carbon (space group Fd-3m), at 3 GPa | GFN1-xTB (tight binding) | volume 5.5 Å³/atom [measured: C (Fd-3m) at ambient pressure: volume 5.67 Å³/atom (diffraction)]
NbBiLi2O6 (space group R-3) | WC | volume 11.6 Å³/atom
Au7Ni (space group Fm-3m) | PET-OMat-S (machine-learned potential) | volume 17.1 Å³/atom
Sn2CuAu (space group P-3m1), +1% biaxial strain in the (0001) plane | MACE-MPA-0 (machine-learned potential) | volume 21.9 Å³/atom
AlGa2NAs2 (space group I-4m2) | TPSS | volume 18.7 Å³/atom
GeSi5C6 (space group P3m1), at 2 GPa | DFT-PBE | volume 10.7 Å³/atom
Cr3NiPb4 (space group P-3m1) | DFT-PBEsol | volume 20.8 Å³/atom
cubic perovskite MoBaO3 | PET-OMat-S (machine-learned potential) | volume 14.2 Å³/atom
Hg6Si2O7 (space group C2/m), -0.8% uniaxial strain along [100] | PBE+D3(BJ) | volume 17.2 Å³/atom [measured: unstrained Hg6Si2O7 (C2/m): volume 16.74 Å³/atom (diffraction)]
TlTi5S8 (space group C2/m), -2.4% biaxial strain in the (001) plane | PET-OMAD-S (machine-learned potential) | volume 17.4 Å³/atom
PdIrMn6 (space group P-6m2), +0.8% uniaxial strain along [0001] | PET-OMAD-S (machine-learned potential) | volume 11.4 Å³/atom
Re2La3O10 (space group C2/m), -0.75% biaxial strain in the (001) plane | DFT-PBE | volume 13.6 Å³/atom [measured: unstrained Re2La3O10 (C2/m): volume 13.31 Å³/atom (diffraction)]
TaMo3As4 (space group P-6m2), -1% uniaxial strain along [0001] | PET-MAD-S 1.6 (machine-learned potential) | volume 16.4 Å³/atom
LiPd2Sn (space group Fm-3m) | BLYP | volume 17.0 Å³/atom [measured: volume 15.36 Å³/atom (diffraction)]
Ru2Pt2GeSi3 (space group Pm) | MACE-MPA-0 (machine-learned potential) | volume 14.9 Å³/atom
In3Ag3Mg2 (space group P-6m2), +2.4% biaxial strain in the (0001) plane | PET-OMat-S (machine-learned potential) | volume 21.6 Å³/atom